Simulation summary

InMoO4 (P-3m1)
functional: HSE06
volume: 18.7 Å³ per atom

RhHfP (Pnma), (001) in-plane biaxial strain of +3%
functional: HSE03
volume: 15.5 Å³ per atom

SnMnTl4F12 (R-3m), (0001) in-plane biaxial strain of +0.5%
functional: PBEsol
volume: 17.3 Å³ per atom

AlV3 (Cmcm)
functional: SOGGA
volume: 13.4 Å³ per atom

C7H3F2Bi (P2_1/m)
functional: rVV10
volume: 13.4 Å³ per atom

Ag3P11 (Cm), -1.5% biaxial strain in the (001) plane
functional: PET-OMat-S (machine-learned potential)
volume: 20.5 Å³ per atom
measured: unstrained Ag3P11 (Cm): volume = 20.31 Å³/atom (diffraction)

IrTi2 (Fd-3m), (111) in-plane biaxial strain of +1.2%
functional: r²SCAN
volume: 16.6 Å³ per atom

AgNCO (R3m)
functional: vdW-DF-cx
remark: doubtful: it relaxed to a cell whose proportions differ from the given one's by over 8%
volume: 14.2 Å³ per atom

Fe2MnSi (Pm-3m)
functional: r²SCAN
remark: not the ground state
volume: 10.8 Å³ per atom
measured: Fe2MnSi (Fm-3m): volume = 10.92 Å³/atom (diffraction)

ScPd2Te3 (P-3m1)
functional: HSE06
volume: 24.3 Å³ per atom

CuCsF3 (P4/mbm)
functional: MACE-MPA-0 (machine-learned potential)
volume: 18.2 Å³ per atom

W2Mo3HfN6 (P3m1)
functional: MACE-MPA-0 (machine-learned potential)
volume: 10.3 Å³ per atom